First-principles data

Task: estimate the evGW@r2SCAN result for Sn2Ge5Se3Te4 in Cm (+2% biaxial strain in the (100) plane).
Answer: calculated E_g^dir 0.226 eV

Task: estimate the hybrid DFT (HSE06) result for zinc tungsten oxide (ZnWO4) in C2.
Answer: calculated band gap 2.56 eV

Task: estimate the DFT (PBEsol) result for barium strontium hafnium oxide (Ba2SrHf3O9) in Cmmm.
Answer: enthalpy of formation -3.50 eV atom⁻¹

Q: What does N12 give for ordered GaSb0.25As0.75 in Cm (+3% uniaxial strain along [001])?
A: The average volume per atom is 24.4 Å³ per atom.

Task: estimate the HSEsol result for HfNi2Ru4Zn intermetallic in Amm2 (-1.5% biaxial strain in the (001) plane).
Answer: average volume per atom 13.1 Å³ per atom

Q: What does DFT (r2SCAN) give for Pb2MgZnSe4 in Pm?
A: The calculated E_g^dir is 2.191 eV.

Task: estimate the DFT (PBEsol) result for titanium carbide (TiC) in Cmmm.
Answer: average volume per atom 10.2 Å³ per atom
As measured, TiC (Fm-3m) has a volume of 10.13 Å³/atom (diffraction).

Task: estimate the DFT (r2SCAN) result for scandium tungsten nitride (Sc3WN4) in P2/c.
Answer: average volume per atom 10.9 Å³ per atom

Q: What does DFT (r2SCAN) give for Ba3Sc2Cu2O5S2 in I4/mmm (-0.5% biaxial strain in the (110) plane)?
A: The relative change in the (110) interplanar spacing is 0.306 %.

Task: estimate the r2SCAN+D3(BJ) result for ordered Hf0.5Zr0.5S1.75Se0.25 in P3m1 (+1% uniaxial strain along [0001]).
Answer: calculated band gap 0.75 eV

Task: estimate the DFT (PBEsol) result for Y2PdMn3Ga4 intermetallic in P-4m2.
Answer: transverse wave speed c_T in a polycrystalline solid 2.173 km s⁻¹ and θ_D from elastic constants 280.2 K

Q: What does BEEF-vdW give for ScRhPtSn intermetallic in I-4m2?
A: The average v_F is 2.566 10⁵ m/s.

Task: estimate the SevenNet-l3i5 (machine-learned potential) result for Li2CdSiSe3Te in Cm (at 0.5 GPa).
Answer: average volume per atom 25.8 Å³ per atom

Q: What does HSEsol give for TaMnAl2 intermetallic in P4/mmm (remark: doubtful: it relaxed to a cell whose proportions differ from the given one's by over 8%)?
A: The elastic constant C13 is 66.31 GPa, the elastic constant C33 is 187.2 GPa, the elastic constant C44 is 114.1 GPa, the largest single-site spin moment (m_max) is 3.660 μB, the polycrystalline Poisson's ratio ν (Hill average) is 0.234 and the longitudinal sound velocity v_l (polycrystalline) is 5.305 km s⁻¹.

Task: estimate the DFT (r2SCAN) result for magnesium indium tin antimonide (MgInSnSb) in P4mm (+1.5% uniaxial strain along [001], other dimensions held).
Answer: elastic strain energy 0.455 meV per atom and stress along the uniaxial loading direction (positive for tension) 0.329 GPa

Q: What does DFT (PBEsol) give for hafnium titanium chromium nitride (Hf2TiCrN4) in Pmm2 (remark: doubtful: the k-mesh, or the interpolation on it, may be too coarse)?
A: The net magnetic moment μ is 0.24 Bohr magnetons per atom.

Q: What does DFT (PBEsol) give for ordered Y2Te0.75Se0.25 in Amm2?
A: The electronic DOS in a window of about ±0.4 eV centered on the Fermi energy is 0.800 states/eV per atom, the Voigt–Reuss–Hill shear modulus is 33.12 GPa, the Young's modulus (Voigt–Reuss–Hill average) is 85.22 GPa, the polycrystalline Poisson's ratio ν (Hill average) is 0.286, the longitudinal sound velocity v_l (polycrystalline) is 4.172 km s⁻¹ and the transverse wave speed c_T in a polycrystalline solid is 2.282 km s⁻¹.

Q: What does hybrid DFT (HSE06) give for anatase (TiO2)?
A: The enthalpy of formation is -3.26 eV atom⁻¹.
As measured, it has a formation enthalpy of -939.7 kJ/mol (anatase, 298 K).

Task: estimate the DFT (LDA) result for lithium lutetium nickel germanide (LiLuNiGe) in F-43m (on the lattice of LiLuNiSi).
Answer: reciprocal of the direction-averaged inverse hole effective mass 0.323 m₀ and largest single-site spin moment (m_max) 0.000 μB

Task: estimate the rVV10 result for tungsten molybdenum telluride (WMo2Te6) in C2/m (+2.4% biaxial strain in the (001) plane) (remark: doubtful: the average over energy may be far from the value at the Fermi level itself, and can even change the other way).
Answer: electronic DOS in a window of about ±0.2 eV centered on the Fermi energy 0.587 states/eV per atom

Q: What does hybrid DFT (HSE06) give for Gd2S3-type Y2O3 in Pnma (at 2.5 GPa)?
A: The calculated E_g^dir is 4.294 eV.
In the lab, Y2O3 (Ia-3) at ambient pressure shows a band gap of 5.8 eV.

Q: What does rev-vdW-DF2 give for C5N4 in R3c?
A: The average volume per atom is 14.0 Å³ per atom.

Q: What does DFT (PBEsol) give for antifluorite Mg2Ge?
A: The average volume per atom is 21.4 Å³ per atom.

Task: estimate the DFT (PBEsol) result for manganese nickel molybdenum oxide (Mn2NiMoO6) in R3 (at 4 GPa) (remark: doubtful).
Answer: electronic DOS in a window of about ±0.2 eV centered on the Fermi energy 0.545 states/eV per atom, near-E_F spin polarization 36.27 % and largest single-site spin moment (m_max) 3.081 μB

Task: estimate the hybrid DFT (HSE06) result for SrTaNO2 in Pmc21 (-2% uniaxial strain along [010]).
Answer: largest Ta–ligand distance in the first coordination shell 2.206 Å and average lateral strain 0.467 %

Q: What does CHGNet 0.3.0 (machine-learned potential) give for alpha-TiAu (+1.6% uniaxial strain along [001], other dimensions held) (remark: doubtful: it relaxed to a cell whose proportions differ from the given one's by over 8%)?
A: The elastic strain energy is 2.419 meV per atom and the stress along the uniaxial loading direction (positive for tension) is 2.689 GPa.

Task: estimate the DFT (r2SCAN) result for SnPb5SeTe5 in Cm.
Answer: average volume per atom 33.6 Å³ per atom

Q: What does DFT (PBEsol) give for chalcopyrite AgGaSe2?
A: The calculated band gap is 0.23 eV.
When AgGaSe2 (I-42d) is measured, the band gap is 1.8 eV (powder, optical band gap).

Q: What does HISS give for Co3RuAl2 intermetallic in Cm (remark: doubtful: the cell isn't fully relaxed)?
A: The net magnetic moment μ is 1.16 Bohr magnetons per atom.

Q: What does GW (G0W0@r2SCAN) give for Sc2In2BN5 in R3m?
A: The calculated band gap is 1.74 eV.

Q: What does HSE06+BSE give for CsRb2AsO4 in I-42m?
A: The E_B of the lowest-lying direct exciton is 1.207 eV and the n(589 nm) with excitonic effects is 1.708.

Q: What does PET-OMat-S (machine-learned potential) give for Zr3Au3Zn3Al2Ga in P-1 (remark: without LO-TO splitting)?
A: The ω_max(Γ) is 299 cm^-1.